DFT results

Experimentally, Ta2O5 (phase not stated) has a band gap of 4.2 eV (300 K).
Task: estimate the HSE06@PBE result for Ta2O5 (space group C2/m).
Answer: computed energy band gap 3.97 eV

Task: estimate the DFT (PBEsol) result for Ta2NbN3 (space group Imm2).
Answer: computed energy band gap 0.00 eV

Q: What does rev-vdW-DF2 give for rhombohedral PbHgSSe (space group R3m, rhombohedral)?
A: The computed energy band gap is 0.38 eV.

Task: estimate the DFT (LDA) result for monoclinic Ge2SiN4 (space group P21/m, monoclinic) (biaxial ε∥ = +1%, (001) plane).
Answer: computed energy band gap 2.95 eV

As measured, ZnTe (P63mc) has a band gap of 2.3 eV (nanostructure, micro-photoluminescence of single nanowires at room temperature).
Task: estimate the hybrid DFT (HSE06) result for hexagonal zinc telluride (space group P63mc, hexagonal) (under 4 GPa pressure).
Answer: computed energy band gap 2.57 eV

As measured, ZrO2 (P21/c) has a band gap of 5.5 eV.
Task: estimate the rVV10 result for ZrO2 (space group Pca21).
Answer: computed energy band gap 3.90 eV

Task: estimate the DFT (PBE) result for orthorhombic MnCoPtNi (space group Pmm2, orthorhombic).
Answer: computed energy band gap 0.00 eV

Q: What does HSE06@PBE give for HfGeSi2O8 (space group C2)?
A: The computed energy band gap is 6.40 eV.